vdW-DF-cx gives cubic TiRh₂Ga (Fm3̄m) a density of states within about 0.2 eV of the Fermi level of 0.839 states/eV per atom and a mean Fermi velocity of 2.457 10⁵ m/s.
DFT (PBEsol) gives tetragonal LaCoGe₃ (I4mm) (-2% equibiaxial strain in (001)) a volume of 17.6 Å³ per atom. Measurements on unstrained LaCoGe3 (I4mm) find a volume of 18.67 Å³/atom (diffraction).
MACE-MPA-0 (machine-learned potential) predicts that orthorhombic MgGa₂O₄ (Cmce) has a formation energy of -2.23 eV per atom.
DFT (PBEsol) predicts that Sr4N2FBr (R-3m) has an electron effective mass of 0.31 electron masses.
PET-OMAD-S (machine-learned potential) predicts that orthorhombic HfRh₅ (Cmmm) (at p = 2 GPa) has a volume of 14.2 Å³ per atom.
DFT-LDA predicts that HP2-SiS2 (P21/c) (remark: doubtful) has a hole mass (harmonic mean over directions) of 1.663 m_e.
SOGGA gives Mg2SnZnO4 (P2/m) (at 16 GPa) (remark: doubtful: the gap is so narrow that the bands may be crossed or inverted) a calculated band gap of 0.05 eV.
rev-vdW-DF2 predicts that rhombohedral Pb₂AlTaO₆ (R3̄) has a formation energy of -2.39 eV per atom.
HISS gives CsMnBr3 (P63/mmc) (+2% biaxial strain in the (0001) plane, other dimensions held) (remark: not the ground state) a magnetic moment of 1.00 μB per atom.
PET-OMAD-S+D3(BJ) (machine-learned potential) gives tetragonal ordered In₀.₂Al₀.₈P₀.₈As₀.₂ (I4̄) a bulk modulus of 81 GPa.
r2SCAN0 predicts that tetragonal LiAg₂SbSe₄ (I4̄) has a calculated smallest direct gap of 2.203 eV.
DFT (PBEsol) predicts that tetragonal Co₃Ni (P4/mmm) has a density of 9.424 g/cm³, a mean distance to the nearest neighbour of 2.441 Å, a lattice constant a of 2.443 Å, a lattice constant c of 6.951 Å and a mean distance from the Co site to its first shell of neighbours of 2.558 Å.
DFT-LDA predicts that Zr6PdSe2 (P-62m) has a density of states within about 0.2 eV of the Fermi level of 0.608 states/eV per atom.
r2SCANh+SOC gives monoclinic SnSi₄Ge₄C (Cm) (+2.25% equibiaxial strain in (100)) an energy relative to the unstrained cell of 12.00 meV/atom and a mean in-plane stress, positive in tension of 4.175 GPa.
DFT (PBEsol) gives rhombohedral Ca₄HgSe₅ (R3̄m) a hole mass (harmonic mean over directions) of 0.422 m_e.
DFT (PBEsol) gives cubic Ta₃TiRh₄Cu₁₆ (P4̄3m) (at p = 4 GPa) a volume of 12.3 Å³ per atom.
DFT (PBEsol) predicts that Hg3Zn5S6Te2 (P3m1) (+1% uniaxial strain along [0001]) has a volume of 23.6 Å³ per atom.
DFT (PBEsol) gives tetragonal Co₃Sn₂Sb (P4/mmm) (remark: doubtful) a density of states within about 0.2 eV of the Fermi level of 1.119 states/eV per atom.
TM predicts that Ta2Ru4CoNi (P4/mmm) has a density of states within about 0.2 eV of the Fermi level of 0.989 states/eV per atom.
DFT (PBEsol) gives monoclinic Lu₃S₄ (C2/m) a formation energy of -2.06 eV per atom.
DFT (PBEsol) gives Ce2CuO4 (I4/mmm) a volume of 12.9 Å³ per atom.
DFT (PBEsol) gives orthorhombic Si₂CGe (Cmm2) (+1% axial strain in the [001] direction) a volume of 15.1 Å³ per atom.
DFT (PBEsol) predicts that monoclinic Cu₃AgZn₂Si₂S₈ (C2) has a hole mass (harmonic mean over directions) of 0.488 m_e.
DFT (r2SCAN) predicts that Nb3W4Mo (I4/mmm) (at 5 GPa) has a density of states within about 0.4 eV of the Fermi level of 0.498 states/eV per atom.